Calculated properties

GGA-PBEsol predicts that the (110) surface of TiFe (Pm-3m) (6.2 Å film) (remark: doubtful) has a computed band gap of 0.00 eV. Measurements on bulk TiFe (CsCl type, Pm-3m) find a band gap of 0 eV (a metal, no gap).

HSE06@PBE predicts that an isolated sheet of InGa5Se4S2 has a computed band gap of 2.83 eV.

HSE06@PBE gives the (11-20) surface of AlB2P2As (P3m1, No. 156) (8.7 Å film) a computed band gap of 1.21 eV.

HSE06@PBE predicts that the (110) surface of rock-salt TlBr (13.9 Å film) has a computed band gap of 3.05 eV. Experiment gives bulk TlBr (CsCl type, Pm-3m) a band gap of 2.68 eV (indirect).

WC gives α-MgCl2 (R-3m) a computed band gap of 5.49 eV. As measured, it has a band gap of 9.2 eV.

GGA-PBEsol predicts that the (010) surface of AuCu4Al5 (Cm, No. 8) (8.2 Å film) has a computed band gap of 0.00 eV.

GGA-PBE predicts that the (010) surface of ordered Sn0.5Ge0.5O2 (Cmmm, No. 65) (13.1 Å film) has a computed band gap of 1.01 eV.

PW91 predicts that the (001) surface of MnP-type NiSi (11.2 Å film) has a computed band gap of 0.00 eV. In the lab, bulk NiSi (Pnma) shows a band gap of 0 eV (a metal, no gap).